First-principles data

V₂Te₂O₉ (#14) / hybrid DFT (HSE06) / computed bandgap energy: 3.23 eV [expt.: V2Te2O9 (Fdd2): band gap = 2.0 eV (single crystal, absorption edge)]
Mg2VBr6 (C2/m) / hybrid DFT (HSE06) / computed bandgap energy: 4.38 eV
chalcopyrite CuBS₂ / hybrid DFT (HSE06) / computed bandgap energy: 2.76 eV [expt.: optical gap = 3.61 eV (at an unstated temperature, by diffuse reflectance, on a powder)]
Co3IrSi2 (Pmc21) / hybrid DFT (HSE06) / computed bandgap energy: 0.00 eV
monoclinic brownmillerite Co₂Ca₂O₅ (#13) / hybrid DFT (HSE06) / computed bandgap energy: 2.32 eV
InGeF₅ (#71) / hybrid DFT (HSE06) / computed bandgap energy: 4.04 eV
Sr₄MgGa₂ intermetallic (#166) / DFT (r2SCAN) / computed bandgap energy: 0.00 eV
MgIn₂Sn intermetallic (#65) / hybrid DFT (HSE06) / computed bandgap energy: 0.00 eV
Cs₂NaCmI₆ (#225) / hybrid DFT (HSE06) / computed bandgap energy: 4.15 eV
Sr₂PdSn₂O₈ (strontium palladium tin oxide) (#12) / GW (G0W0 from r²SCAN) / computed bandgap energy: 4.19 eV
PdGaF5 (Immm) / hybrid DFT (HSE06) / computed bandgap energy: 3.39 eV
C₆H₄Cl₂N₂O (#15) / hybrid DFT (HSE06) / computed bandgap energy: 3.84 eV